DFT results

With DFT-PBEsol, we obtain for the (10-10) surface of Sc3Zn4Si2 (P-62m) (16.7 Å film) a theoretical electronic band gap of 0.00 eV.

With hybrid DFT (HSE06), we obtain for BiLa2Te (I4_1/amd, #141) a theoretical electronic band gap of 0.00 eV.

As measured, ClNa (Fm-3m) has a band gap of 8.97 eV. Calculations on rock-salt ClNa with GW (G0W0 from PBE) yield a theoretical electronic band gap of 8.02 eV.

Calculations on a sheet of MnPtSe4 (C2/m) (2 layers) with rev-vdW-DF2+U (remark: not the ground state) yield a theoretical electronic band gap of 0.00 eV.

Calculations on OS3Si2 (C2, #5) with DD-RSH-CAM yield a theoretical electronic band gap of 5.38 eV.

Calculations on a (100)-oriented surface of Mo2O6W (P4_2/mnm, #136) (4.9 Å thick) with hybrid DFT (HSE06) yield a theoretical electronic band gap of 0.00 eV.

With hybrid DFT (HSE06), we obtain for the (001) surface of WSi2O6 (C2/c) (4.8 Å film) a theoretical electronic band gap of 0.87 eV.

With hybrid DFT (HSE06), we obtain for a (100)-oriented surface of Ag2CaGeSi (I4mm, #107) (4.3 Å thick) a theoretical electronic band gap of 0.00 eV.

Calculations on the (10-11) surface of KSnF3 (R-3) (10.7 Å film) with DFT-PBEsol yield a theoretical electronic band gap of 3.67 eV.

Calculations on Ca4Cd3Ge4Hg (I-42m, #121) with DFT (r2SCAN) yield a theoretical electronic band gap of 0.00 eV.

Calculations on IrSbTe (P2_13, #198) with N12-SX yield a theoretical electronic band gap of 1.20 eV.

With hybrid DFT (HSE06), we obtain for a (001) film of Ba3Pd3Cu (about 15 Å thick (on the ordered crystal's own axes), with Pt for the outermost Pd) a theoretical electronic band gap of 0.00 eV.

Calculations on CCrN2Ti2 (Immm, #71) with MS-B86bl yield a theoretical electronic band gap of 0.00 eV.

With HSE03+SOC, we obtain for the (010) surface of AuAsTe (Cm) (6.0 Å film) a theoretical electronic band gap of 0.15 eV.

Calculations on Ta2Ti2Mo5 (Fmm2) with DFT (LDA) yield a theoretical electronic band gap of 0.00 eV.

Calculations on the (10-10) surface of Hf2VN3 (P-3m1) (10.8 Å film) with HSE12+SOC (remark: doubtful) yield a theoretical electronic band gap of 0.24 eV.

Calculations on a 2D slab of PtSe4Sn (C2/m, #12) (1L) with MS2 yield a theoretical electronic band gap of 1.09 eV.

With hybrid DFT (HSE06), we obtain for Hf6In5Sb (Cmmm, #65) a theoretical electronic band gap of 0.00 eV.

In experiments on bulk AgGaO2 (Pna21), the band gap is 2.2 eV (powder). Calculations on a (010)-oriented surface of beta-AgGaO2 (10.6 Å thick) with hybrid DFT (HSE06) yield a theoretical electronic band gap of 1.93 eV.

Calculations on a (100) film of BaAuSn (about 10 Å thick (on the ordered crystal's own axes), with Pb for the outermost Sn) with DFT-PBEsol yield a theoretical electronic band gap of 0.00 eV.

With PBEsol+DMFT, we obtain for CoHf3NbSb2Ti2 (Amm2, #38) a theoretical electronic band gap of 0.00 eV.

Calculations on AlCuY (P-62m, #189) with optB88-vdW yield a theoretical electronic band gap of 0.00 eV.

Calculations on As2InP4Se12Tl (P1, #1) with hybrid DFT (HSE06) yield a theoretical electronic band gap of 1.89 eV.

Measurements on SrTe (Fm-3m) find a smallest direct gap of 3.6 eV (optical spectroscopy). With M08-HX, we obtain for SrTe (P6_3/mmc, #194) a theoretical electronic band gap of 4.71 eV.